Simulation summary

formula & symmetry & functional & result & measured \\
\hline
SnP$_{2}$Se$_{6}$ & No. 146 & r2SCAN meta-GGA & refractive indices for light polarised (across c) 3.046; refractive indices for light polarised (along c) 2.483 & - \\
Zn$_{2}$TeSe & No. 115 & r2SCAN meta-GGA & refractive indices for light polarised (across c) 2.680; refractive indices for light polarised (along c) 2.679 & - \\
stannite CuZn2GaSe4 & I-42m & r2SCAN meta-GGA & refractive indices for light polarised (across c) 2.781; refractive indices for light polarised (along c) 2.757 & - \\
CaB$_{2}$N$_{2}$H$_{10}$ & No. 5 & r2SCAN meta-GGA & refractive indices for light polarised (at θ = 5° from z and φ = 180° from x) 1.653; refractive indices for light polarised (along b) 1.680; refractive indices for light polarised (at θ = 85° from z and φ = 0° from x) 1.696 & - \\
NaSbP$_{2}$S$_{6}$ & No. 4 & r2SCAN meta-GGA & refractive indices for light polarised (at θ = 50° from z and φ = 180° from x) 2.269; refractive indices for light polarised (along b) 2.341; refractive indices for light polarised (at θ = 40° from z and φ = 0° from x) 2.391 & - \\
CuAlGeTe$_{4}$ & No. 82 & r2SCAN and r2SCAN+rVV10 & refractive indices for light polarised (across c) 3.474; refractive indices for light polarised (along c) 3.420 & - \\
ZnGaAlSe$_{4}$ & No. 82 & r2SCAN meta-GGA & refractive indices for light polarised (across c) 2.492; refractive indices for light polarised (along c) 2.482 & - \\
Ba$_{2}$YInS$_{5}$ & No. 36 & r2SCAN meta-GGA & refractive indices for light polarised (along a) 2.349; refractive indices for light polarised (along b) 2.296; refractive indices for light polarised (along c) 2.285 & - \\
RbIO$_{2}$F$_{2}$ & No. 29 & r2SCAN meta-GGA & refractive indices for light polarised (along a) 1.619; refractive indices for light polarised (along b) 1.566; refractive indices for light polarised (along c) 1.611 & - \\
3R-MoTe2 & R3m & r2SCAN and r2SCAN+rVV10 & refractive indices for light polarised (across c) 4.341; refractive indices for light polarised (along c) 2.933 & MoTe2 (2H, P63/mmc): refractive index = 4.84 (at 1550 nm, in the basal plane, spectroscopic ellipsometry), refractive index = 3.3 (at 1550 nm, along c, spectroscopic ellipsometry) \\
Sr4BiNTe & I4mm & r2SCAN and r2SCAN+rVV10 & refractive indices for light polarised (across c) 2.722; refractive indices for light polarised (along c) 2.613 & - \\
HgBeS$_{2}$ & No. 33 & r2SCAN meta-GGA & refractive indices for light polarised (along a) 2.480; refractive indices for light polarised (along b) 2.606; refractive indices for light polarised (along c) 2.592 & - \\